Calculated properties

- Ba2ZnO3 in No. 15, Pd_Zn center, site fraction 1/4: OFR2 (remark: doubtful: it includes the strain energy of another functional's geometry) substitution energy E_sub 2.9 eV
- Zr5ZnSb3 in No. 193, Zr_Zn^× center, 36 atoms/cell: rMS-RPBEl DOS within ~0.4 eV of EF 0.599 states/eV per atom
- WAl, (001) film, about 11 Å thick: PBEsol DOS within ~0.2 eV of EF 0.568 states/eV per atom
- ScInN2 in No. 51: PBEsol (remark: without LO-TO splitting) highest optical phonon frequency at Γ 594 cm^-1
- LuMoN3 in No. 161: PBEsol computed bandgap energy 1.2 eV
- YHBrI, neutral H vacancy in a sheet, 36-atom cell: PBEsol (remark: doubtful) EA 3.4 eV
- Zn13Al2 in No. 166, H_i^× center, in the aluminum-rich limit, using a cell of 30 atoms: optPBE-vdW (remark: doubtful: it includes the strain energy of another functional's geometry) ΔEf 1.6 eV
- K2LiInAs2 in No. 64, (110)-oriented surface, slab thickness = 4.9 Å: HSE12s computed bandgap energy 1.1 eV
- CaZn2Si2 in I4/mmm: PET-MAD-S 1.6 (machine-learned potential) E_f -0.3 eV per atom
- IrAu2Zn5 in No. 139: r2SCAN+SOC (remark: doubtful: it includes the strain energy of another functional's geometry) E_f -0.2 eV per atom
- Ca2Pd2Al4SiGe in No. 38: PBEsol DOS within ~0.4 eV of EF 0.270 states/eV per atom, Hill shear modulus 48.82 GPa, Young's modulus (Voigt–Reuss–Hill average) 123.9 GPa, maximum phonon frequency at Γ (simulation cell) 373.1 cm^-1, excess enthalpy over a mechanical mixture of I4mm CaPdAl2Ge and I4mm CaPdAl2Si 0.441 meV per atom, Poisson's ratio νH in the Hill approximation 0.269
- Na2LiRhH6 in Fm-3m, (110) surface, 7.6 Å film: MS-B86bl EA 2.3 eV
- NaSr3TaO6 in No. 167: DSH computed max. energy gap near EF 7.059 eV, computed HOMO-LUMO gap 7.059 eV
- InGa7Te3Se5 in P3m1, Al substituting for Ga (site 3 of 7), 1 in 21: DD-RSH-CAM computed max. energy gap near EF 1.318 eV, computed HOMO-LUMO gap 1.318 eV
- InAl5N3As3 in Cm, Ge substituting for As (site 2 of 3), 1 in 9: AM05 (remark: doubtful: it includes the strain energy of another functional's geometry) substitution energy E_sub 1.5 eV
- LiSrP in No. 129, Te_P center, site fraction 1/16: HSE06 computed max. energy gap near EF 1.496 eV, computed HOMO-LUMO gap 0.000 eV
- Cr3N2 in No. 12, P_N center (site 2 of 3), site fraction 1/18: r2SCAN+rVV10 (remark: doubtful) highest spin magnetic moment among all atomic sites 2.454 μB
- Al6C3N2 in No. 166, P_C center (4-fold site), site fraction 1/12: r2SCAN (remark: doubtful) net magnetic moment of the simulation cell (spin only) 0.125 μB, highest spin magnetic moment among all atomic sites 0.002 μB
- USeTe in No. 62: r2SCAN DOS within ~0.4 eV of EF 0.730 states/eV per atom, DOS spin polarization near EF 86.68 %, highest spin magnetic moment among all atomic sites 2.050 μB
- Cd3HgSSe3 in No. 38: r2SCAN average volume per atom 28 A^3/atom
- cubic antiperovskite Ca3SiO, Sb_Si center, site fraction 1/7: r2SCAN+SOC computed max. energy gap near EF 0.242 eV, computed HOMO-LUMO gap 0.000 eV; vs lab value: undoped Ca3SiO (Pnma): band gap 0.87 eV (powder, diffuse reflectance)
- W5S7Se3, Te_S center (site 3 of 7) in a sheet, site fraction 1/14: HISS (remark: doubtful) ionization energy 5.9 eV
- ErIr2Si2 in No. 139, (100)-oriented surface, slab thickness = 4.0 Å: r2SCAN+SOC work function Φ 4.5 eV
- MoPtNi2 in No. 62, Al_Pt center, site fraction 1/8: HSE12s DOS within ~0.4 eV of EF 0.514 states/eV per atom